Computed values

When PbSiGe4 (space group #9) is calculated with AM05 (remark: doubtful: it includes the strain energy of another functional's geometry), the ΔE_mix vs. Imm2 PbGe2 and Imm2 SiGe2 is 19.40 meV/atom. We ran MACE-MPA-0 (machine-learned potential) on HfPdNiAl (space group #186) (remark: without LO-TO splitting) and found that its top zone-centre optical mode is 319 cm^-1. When Hf4AgZnN2 (space group #187) is calculated with PET-MAD-S 1.6 (machine-learned potential), the enthalpy of formation is -0.99 eV per atom. When GaTaO4 (space group #65) is calculated with mBJ, the m_h* (harmonic average over directions) is 1.984 m_0. We ran DFT-LDA on BaAuInGa2 (space group #44) (in the unit cell of BaZnInGa2) and found that its electronic density of states near the Fermi level (within about 0.2 eV) is 0.389 states/eV per atom. We ran DFT-LDA on CoPt8 (space group #139) and found that its electronic density of states near the Fermi level (within about 0.2 eV) is 1.489 states/eV per atom, its electron spin polarization in an energy window around E_F is -34.61 % and its maximum spin magnetic moment on a single atom is 2.013 μ_B. When SnBiO2I (space group #107) is calculated with r2SCAN+rVV10, the conduction-band effective mass is 0.26 m_0. When Sc2Ni2Ge (space group #71) ((010) biaxial strain, ε_∥ = +3%, ε_⊥ = 0) is calculated with r2SCAN meta-GGA (remark: without LO-TO splitting), the top zone-centre optical mode is 248 cm^-1. We ran PBEsol+DMFT on HfTiNbSn (space group #99) and found that its max. long-lived d moment (PM state) is 0.108 μ_B, its maximum equal-time d-shell moment is 1.729 μ_B and its quasiparticle mass renormalization is 1.105. We ran PET-MAD-S 1.6 (machine-learned potential) on Pd3PtPb4 (space group #6) (in the unit cell of Pd3PtSn4) and found that its lowest zone-center optical phonon frequency (negative if imaginary) is 58.73 cm^-1. When NaYO2 (space group #160) is calculated with DFT (PBEsol), the volume per atom is 14.1 Å³/atom. Experiment gives NaYO2 (C2/c) a volume of 13.62 Å³/atom (diffraction). When ZrPdAg (space group #107) is calculated with mBEEF, the electronic density of states near the Fermi level (within about 0.2 eV) is 0.399 states/eV per atom and the Fermi-surface average of v_F is 5.108 10⁵ m/s. We ran GFN1-xTB (tight binding) on Ge7Si3 (space group R3m) and found that its volume per atom is 23.6 Å³/atom. When BaIrRhC2 (space group I-4m2) is calculated with HSE06 hybrid DFT, the electronic density of states near the Fermi level (within about 0.2 eV) is 0.138 states/eV per atom, the isotropic shear modulus μ (Hill approximation) is 57.48 GPa, the Young's modulus (Voigt–Reuss–Hill average) is 150.9 GPa, the C11 is 283.3 GPa, the C12 is 166.2 GPa and the C13 is 47.62 GPa. When Tl3In2I5 (space group C2/m) is calculated with PET-MAD-S 1.6 (machine-learned potential), the bulk modulus B is 15 GPa. When NiCN2 (space group R-3m) (-4.5% biaxial strain in the (0001) plane, other dimensions held) is calculated with HSE06 hybrid DFT, the frequency of the highest optical mode at Γ in the computed cell is 2319 cm^-1. When WMoSi2 (space group Imm2) is calculated with DFT (PBEsol), the enthalpy of formation is -0.25 eV per atom. We ran HSE06 hybrid DFT on Mg3Zn2Te5 (space group I-4m2) (on the lattice of Cd3Zn2Te5) and found that its mean nearest-neighbour distance is 2.750 Å and its average of the 4 shortest interatomic distances from the Mg site is 2.811 Å. We ran r2SCAN+rVV10 on Zr6Ti4CuAg (space group I4/mmm) and found that its electronic density of states near the Fermi level (within about 0.4 eV) is 1.070 states/eV per atom. We ran MS1 on Sc6Bi2SbS3 (space group #12) and found that its electronic density of states near the Fermi level (within about 0.4 eV) is 0.459 states/eV per atom and its ΔE_mix vs. R-3m Sc2BiS and R-3m Sc2SbS is 1.223 meV/atom. We ran MGGAC on CsRbAu2Cl2F4 (space group #8) (remark: doubtful) and found that its m_h* (harmonic average over directions) is 3.214 m_0. We ran PET-MAD-S 1.6+D3(BJ) (machine-learned potential) on CsCN (space group #59) and found that its volume per atom is 30.3 Å³/atom. We ran r2SCAN meta-GGA on Ba2La2TeS3 (space group #8) and found that its volume per atom is 31.0 Å³/atom. We ran revTPSS on Mo2RuAl3 (space group P63/mmc) (on the lattice of Nb2RuAl3) and found that its electronic density of states near the Fermi level (within about 0.4 eV) is 0.571 states/eV per atom.